When NiWZr (Imma) (spin-unpolarized) is calculated with DFT-r2SCAN, the volume is 16 Å³ per atom.
When WC-type NNb (under biaxial strain of -4.5% in the (0001) plane) is calculated with DFT-PBEsol, the volume is 10 Å³ per atom. When unstrained NNb (P-6m2) is measured, the volume is 10.44 Å³/atom (diffraction).
We ran DFT-PBEsol on Al8AsPSb6 (Amm2) and found that its volume is 27 Å³ per atom.
We ran DFT-r2SCAN on BNi3 (Pnma) and found that its volume is 9 Å³ per atom. Measurements on BNi3 (Pnma) find a volume of 9.48 Å³/atom (293 K, diffraction).
When CO2 (P4_2/mnm) is calculated with DFT-PBEsol, the volume is 9 Å³ per atom. As measured, CO2 (Pa-3) has a volume of 14.82 Å³/atom (150 K, diffraction).
When wurtzite AsB is calculated with GFN1-xTB (tight binding), the volume is 13 Å³ per atom. In the lab, AsB (F-43m) shows a volume of 13.63 Å³/atom (diffraction).
We ran PET-OMat-S (machine-learned potential) on Hg2BiCl (R3m) and found that its volume is 39 Å³ per atom.
We ran DFT-PBEsol on coloradoite (HgTe) (+0.8% [001] uniaxial strain) and found that its volume is 35 Å³ per atom. In experiments on unstrained HgTe (F-43m), the volume is 33.50 Å³/atom (diffraction).
When PbSeSn4Te4 (I4/mmm) is calculated with MACE-MPA-0 (machine-learned potential), the volume is 32 Å³ per atom.
We ran PBEsol+D3(BJ) on AlBN2 (P3m1) (-2% [11-20] uniaxial strain) and found that its volume is 8 Å³ per atom.
We ran DFT-r2SCAN on Sb2Se2SnTe2 (R-3m) (under biaxial strain of -1.6% in the (0001) plane) and found that its volume is 28 Å³ per atom.
We ran SevenNet-l3i5 (machine-learned potential) on InGaScAlSe6 (R3) and found that its volume is 24 Å³ per atom.
When BrCdCsI2 (Pmmm) (+2.4% [010] uniaxial strain) is calculated with PET-MAD-S 1.6 (machine-learned potential), the volume is 39 Å³ per atom.
When CaF2-type NiSi2 is calculated with DFT-PBEsol, the volume is 13 Å³ per atom. As measured, it has a volume of 13.17 Å³/atom (diffraction).
We ran PET-OMat-S (machine-learned potential) on HfSnO4 (Cmmm) (-1% biaxial strain in the (001) plane) and found that its volume is 13 Å³ per atom.
We ran DFT-r2SCAN on Ge5Si2Sn (P3m1) (P3m1 ordering, 40% unlike pairs) and found that its volume is 23 Å³ per atom.